First-principles data

AgAl (Pm, No. 6), (001) in-plane biaxial strain of +3% by PBEsol → density of states within about 0.2 eV of the Fermi level 0.301 states/eV per atom, mean in-plane stress, positive in tension 3.960 GPa
EuCu8Si4 (I4/m, No. 87) by PBE+U → lattice constant a 10.30 Å, lattice constant c 3.788 Å
copper(I) iodide (P3m1, No. 156), (0001) in-plane biaxial strain of -1% by GLLB-SC → hole mass (harmonic mean over directions) 0.585 m_e [experiment: unstrained CuI (F-43m): hole mass 1.4 m_e (from emission band temperature shift, exciton-electron collision emission)]
TaVO5 (I4mm, No. 107), P = 2 GPa by PBEsol → lattice constant a 5.088 Å, lattice constant c 9.083 Å, density 4.405 g/cm³, mean distance to the nearest neighbour 1.793 Å, shortest distance from O to its first shell of neighbours 1.745 Å, longest distance from O to its first shell of neighbours 1.918 Å
PtNi3Si4 (Pm, No. 6) by RPBE → calculated band gap 0.00 eV
Ga5P2As2Sb (Cm, No. 8), (001) in-plane biaxial strain of -1.5% by PBEsol → longest distance from As to its first shell of neighbours 2.450 Å, strain normal to the (001) plane 1.099 %
Ti (Fm-3m) by PET-OMat-S (machine-learned potential) → volume 17.2 Å³/atom [experiment: Ti (P63/mmc): volume 17.66 Å³/atom (diffraction)]
matlockite (PbFCl) (P4/nmm), -1.5% biaxial strain in the (001) plane by LDA → lowest optical phonon at the zone centre (negative if imaginary) 57.82 cm⁻¹
rock-salt SiC (Fm-3m) by GFN1-xTB (tight binding) → calculated smallest direct gap 6.025 eV [experiment: SiC (3C, F-43m): smallest direct gap 5.8 eV (X5v-X1c critical point transition, assigned with band calculation, reflectivity)]
Li2SrSnS4 (I-42m, No. 121), +2.4% uniaxial deformation along [100], cell otherwise fixed by PBEsol → electron effective mass 0.46 m_e
Al3Ga3WO12 (R3, No. 146) by PET-OMAD-S (machine-learned potential) (remark: without LO-TO splitting) → highest zone-center phonon 860 cm-1
BaY2FeO5 (Immm, No. 71) by PBEsol → density of states within about 0.2 eV of the Fermi level 0.368 states/eV per atom, spin polarisation near the Fermi level -74.59 %, largest spin moment on one atom 2.775 μB